Computed values

Ag₆O (P3̄m1, trigonal) was studied in r2SCAN+rVV10 (remark: the magnetic order is undecided), where its maximum local magnetic moment equals 0.32 μB, its volume magnetization μ_0M equals 0.04 T, its abs((N_↑ − N_↓)/(N_↑ + N_↓)) at E_F equals 42 % and its energy of the lowest non-ferromagnetic order relative to the ferromagnetic state equals 0.0 meV per magnetic atom.
Within r2SCAN+rVV10, CsEuCl3 (Pm-3m) is found to have a maximum local magnetic moment of 6.84 μB, a volume magnetization μ_0M of 0.47 T and an energy of the lowest non-ferromagnetic order relative to the ferromagnetic state of 1 meV per magnetic atom.
Within DFT (PBE), Y3CH2Cl2 (P3m1) is found to have a maximum local magnetic moment of 0.05 μB, a volume magnetization μ_0M of 0.03 T, an abs((N_↑ − N_↓)/(N_↑ + N_↓)) at E_F of 59 % and an energy of the lowest non-ferromagnetic order relative to the ferromagnetic state of 10 meV per magnetic atom.
Lu₅BCF (P3̄m1, trigonal) was studied in r2SCAN meta-GGA (remark: the magnetic order is undecided), where its maximum local magnetic moment equals 0.31 μB, its volume magnetization μ_0M equals 0.09 T, its abs((N_↑ − N_↓)/(N_↑ + N_↓)) at E_F equals 22 % and its energy of the lowest non-ferromagnetic order relative to the ferromagnetic state equals -0.1 meV per magnetic atom.
Ta4FeP (P4/mcc) was studied in r2SCAN meta-GGA (remark: the magnetic order is undecided), where its maximum local magnetic moment equals 1.39 μB, its volume magnetization μ_0M equals 0.00 T, its abs((N_↑ − N_↓)/(N_↑ + N_↓)) at E_F equals 0.0 % and its energy of the lowest non-ferromagnetic order relative to the ferromagnetic state equals -2 meV per magnetic atom.
RaSrSb (Pnma) was studied in r2SCAN+rVV10, where its maximum local magnetic moment equals 0.16 μB, its volume magnetization μ_0M equals 0.09 T, its abs((N_↑ − N_↓)/(N_↑ + N_↓)) at E_F equals 66 % and its energy of the lowest non-ferromagnetic order relative to the ferromagnetic state equals 63 meV per magnetic atom.
In experiments on MnB (Cmcm), the saturation moment per atom is 0.77 μB (10 K, vibrating-sample magnetometry). MnB (Cmcm, orthorhombic) was studied in r2SCAN meta-GGA, where its maximum local magnetic moment equals 2.16 μB, its volume magnetization μ_0M equals 1.46 T, its abs((N_↑ − N_↓)/(N_↑ + N_↓)) at E_F equals 8 % and its energy of the lowest non-ferromagnetic order relative to the ferromagnetic state equals 5 meV per magnetic atom.
As measured, MnCsP (P4/nmm) has an ordered moment of 3.55 μB (for Mn, at 5 K, by neutron diffraction, on a powder). MnCsP (P4/nmm, tetragonal) was studied in r2SCAN+rVV10, where its maximum local magnetic moment equals 3.88 μB, its volume magnetization μ_0M equals 0.00 T and its energy of the lowest non-ferromagnetic order relative to the ferromagnetic state equals -465 meV per magnetic atom.